| crystal | space group | system | theory | ΔH_f [eV atom⁻¹] | expt. |
|---|---|---|---|---|---|
| NdBi | Fm-3m | no spin | DFT-r2SCAN | -1.2 | NdBi (Fm-3m): formation enthalpy = -222.9 kJ/mol (give or take 0.022, at room temperature, by direct calorimetry) |